When bulk ZrO2 (monoclinic, P21/c) is measured, the smallest direct gap is 5.3 eV (electron energy loss spectroscopy).
Q: What does HSE06 give for the (100) surface of rutile-type ZrO2 in P42/mnm (9.7 Å film)?
A: The calculated minimum direct band gap is 5.593 eV.

Task: estimate the PBE result for a sheet of BiSb3Se6.
Answer: electron affinity χ 4.87 eV

Q: What does PBE give for substitutional vanadium on the Zr site in AlZr in P-6m2, No. 187 (1 of 18 replaced)?
A: The substitution energy E_sub is 0.57 eV.

Task: estimate the PBE result for WVO4 in Pmn2_1, No. 31.
Answer: volume per atom 10.8 Å³ per atom

Task: estimate the HSE06@PBE result for Ta_{Mo} in a sheet of MoO3 (molybdenum trioxide) (25% Ta doping).
Answer: calculated HOMO-LUMO energy gap ΔEHL 1.895 eV, total spin magnetic moment of the cell 1 Bohr magnetons and maximum site-projected spin moment 0.388 Bohr magnetons

Task: estimate the HSE06@PBE result for Ge_{Si}^× (site 1 of 2) in SnGeSi2O8 in Cmm2, No. 35 (24-atom supercell).
Answer: calculated largest energy gap near the Fermi level 4.308 eV and calculated HOMO-LUMO energy gap ΔEHL 4.308 eV

Task: estimate the r2SCAN result for the Nb3Mo4(110) surface in C2/m, No. 12 (9.2 Å thick film).
Answer: electron work function 3.70 eV

Q: What does PET-OMAD-S (machine-learned potential) give for SnSi4C5 in Imm2, No. 44?
A: The volume per atom is 11.3 Å³ per atom.